| crystal | space group | system | functional | remark | result | experiment |
|---|---|---|---|---|---|---|
| trigonal ReFePd | #156 | - | DFT-HSE06 | not the ground state; doubtful | calculated Eg 0.00 eV | - |
| cubic Rb₂SCl₆ | #225 | - | DFT-PBEsol | - | harmonic mean of the directional hole effective masses 2.050 m_e; G_Hill 7.93 GPa; Hill-averaged Young's modulus 19.97 GPa; elastic modulus C11 21.90 GPa; elastic modulus C12 9.71 GPa | - |
| orthorhombic Fe₆Al₃VSi₂ | #65 | +1.6% uniaxial strain along [001] | DFT-r2SCAN | - | minimum optical phonon frequency ω_min at the Γ point (imaginary modes negative) 196.8 cm⁻¹ | - |
| trigonal AlPSiSe | #156 | - | rev-vdW-DF2 | - | bulk modulus 34 GPa | - |
| orthorhombic CuGeO3 | Pmma | +0.5% biaxial strain in the (001) plane | vdW-DF2 | not the ground state | largest on-site spin moment 0.058 μB | - |
| tetragonal Mg₂SnSiN₄ | #82 | - | DFT-r2SCAN | - | calculated smallest valence-to-conduction band gap at the same k-point 2.957 eV | - |
| cubic ScCu₅ | #216 | - | vdW-DF3-opt2 | - | volume 13.1 A^3/atom | - |
| rhombohedral Sc₂InAlN₄ | #160 | - | DFT-r2SCAN | - | conduction-band effective mass 0.48 m_e | - |
| Pt3Cd | P-6m2 | - | DFT-r2SCAN | - | volume 16.1 A^3/atom | - |
| chalcopyrite copper indium telluride | - | - | DFT-PBEsol | - | volume 29.6 A^3/atom | volume = 29.33 Å³/atom (diffraction) |
| orthorhombic BaSr₂FeO₅ | #71 | - | WC | doubtful | volume 14.3 A^3/atom | - |
| cubic Gd₃ScN | #221 | - | TM | - | magnetic moment per atom 4.59 μB/atom | - |
| Ti4PtPd | P4/mmm | - | AM05 | - | minimum optical phonon frequency ω_min at the Γ point (imaginary modes negative) 94.07 cm⁻¹ | - |
| orthorhombic TiNbCu₃Al | #38 | - | DFT-PBEsol | - | aggregate compressional wave velocity VP 5.384 km/s; polycrystalline transverse sound velocity 2.327 km/s; Debye temperature from elastic constants 325.8 K | - |
| orthorhombic Zr₂AgGa | #25 | - | PET-MAD-S 1.6 (machine-learned potential) | doubtful; without LO-TO splitting | ω_max(Γ) 214 cm⁻¹ | - |
| Ba2Ag2AsSb | P-6m2 | - | DFT-PBEsol | - | bulk modulus 48 GPa | - |